Simulation summary

Compound & Symmetry & System & Functional & Remark & Result & measured \\
\hline
KIn$_2$ClBr$_2$ & I4/mmm & neutral potassium vacancy, 30-atom cell, μ$_i$ = μ$_i$(pure element) & PET-OMAD-S (machine-learned potential) & - & energy of formation 2.28 eV & - \\
Rb$_3$KAg$_2$Sb$_2$ & Pm & strontium atom occupying a potassium lattice site, sublattice concentration 1/4 & PET-OMAD-S+D3(BJ) (machine-learned potential) & - & substitution energy -0.46 eV & - \\
ZnCu2Ag12 & Immm & - & r2SCAN meta-GGA & - & density of electronic states g(E) within roughly 0.4 eV on either side of the Fermi level 0.266 states/eV per atom; excess enthalpy over a mechanical mixture of Immm CuAg$_4$ and Immm ZnAg$_4$ -2.779 meV atom⁻¹ & - \\
(10-10)-oriented Y$_3$Au$_5$ surface & P-62m & film thickness 18.9 Å & HSE06 hybrid DFT & - & calculated bandgap energy 0.00 eV & - \\
Ca$_2$Pt$_3$CuAl$_4$ & C222 & cadmium atom occupying an aluminum lattice site (site 1 of 3), sublattice concentration 1/12 & SOGGA11 & doubtful: it includes the strain energy of another functional's geometry & substitution energy 1.50 eV & - \\
TiTa$_3$RuCo$_7$ & R3m & palladium atom occupying a ruthenium lattice site, sublattice concentration 1/4 & r2SCAN meta-GGA & - & density of electronic states g(E) within roughly 0.4 eV on either side of the Fermi level 1.052 states/eV per atom; spin polarization near E$_F$ -8.63 %; largest single-site spin moment (m$_{max}$) 1.596 μ_B & - \\
Pd$_3$NiGe$_4$ & Pm & - & PET-OMat-S (machine-learned potential) & - & formation energy -0.39 eV atom⁻¹ & - \\
PdCuZn$_2$ & P4/mmm & neutral palladium vacancy, supercell of 32 atoms & r2SCAN meta-GGA & - & average outward relaxation of the first-neighbor shell around the defect -0.040 Å; largest host-atom relaxation distance 0.060 Å & - \\
InAlS2 & C2/m & I substituting for S (2-fold site), 1 in 16 & r2SCAN+SOC & - & density of electronic states g(E) within roughly 0.4 eV on either side of the Fermi level 0.053 states/eV per atom & - \\
(001)-oriented wolframite-type iron vanadate surface & P2/c & film thickness 9.5 Å & DFT (PBEsol) & not the ground state & net magnetic moment μ 0.83 Bohr magnetons per atom & - \\
CuPS$_3$ & C2/m & - & HSE06 hybrid DFT & - & calculated bandgap energy 1.89 eV & CuPS3 (P42/mnm): band gap 2.2 eV (298 K, UV-vis diffuse reflectance) \\
Ti$_2$Pt$_2$S$_3$Se$_5$ & Pm & neutral sulfur vacancy (site 1 of 3), 24-atom cell, μ$_i$ = μ$_i$(pure element) & r2SCAN+D3(BJ) & - & energy of formation 3.31 eV & - \\